DFT results

According to MS1, Ge$_{2}$HfZrO$_{6}$ in Pm, No. 6 has a volume of 14.3 Å³/atom.
At the TM level, Ga$_{2}$Zr$_{5}$C$_{3}$ in R-3m, No. 166 shows a volume of 16.0 Å³/atom.
According to PBEsol, Zr2ScCo3 in Immm has a volume of 15.2 Å³/atom.
At the PBEsol level, Nb$_{2}$TaSi$_{3}$Ge$_{3}$ in C2, No. 5 shows a volume of 15.1 Å³/atom.
Experimentally, NbNi2Sn (Fm-3m) has a volume of 14.58 Å³/atom (diffraction). According to rSCAN, NbNi2Sn in Fm-3m has a volume of 14.6 Å³/atom.
At the PET-OMat-S (machine-learned potential) level, Ru3Rh2NiAl2 in P4/mmm shows a volume of 13.4 Å³/atom.
At the PBEsol level, Mo$_{8}$W$_{2}$Nb in C2/m, No. 12 (+1.2% equibiaxial strain in (001)) shows a volume of 15.7 Å³/atom.
According to PBEsol, Pb$_{2}$TiCaO$_{6}$ in F-43m, No. 216 has a volume of 13.2 Å³/atom.
At the r2SCAN level, In5CN4 in I4/m shows a volume of 12.9 Å³/atom.
According to SevenNet-0 (machine-learned potential), Co$_{7}$Ti in Fm-3m, No. 225 (-0.75% equibiaxial strain in (001)) has a volume of 11.2 Å³/atom.
At the r2SCAN+SOC level, Al$_{3}$Ni$_{2}$CoZr$_{2}$Hf in Amm2, No. 38 (+1% equibiaxial strain in (001)) shows a volume of 15.8 Å³/atom.
At the LDA level, IrSc$_{2}$Mg in P4/mmm, No. 123 (+1% equibiaxial strain in (110)) shows a volume of 19.4 Å³/atom.
At the PBEsol level, Mg$_{3}$PN$_{3}$ in P6$_{3}$/mmc, No. 194 shows a volume of 13.0 Å³/atom.
According to PBEsol, PbInZn$_{4}$Hf$_{6}$ in I4/mmm, No. 139 (+3% equibiaxial strain in (001)) has a volume of 19.2 Å³/atom.
According to r2SCAN, Pt$_{3}$Re in P6$_{3}$/mmc, No. 194 has a volume of 15.1 Å³/atom.
At the PBEsol level, LuY$_{3}$La$_{2}$O$_{9}$ in P3m1, No. 156 (-3.6% uniaxial strain parallel to [0001]) shows a volume of 13.8 Å³/atom.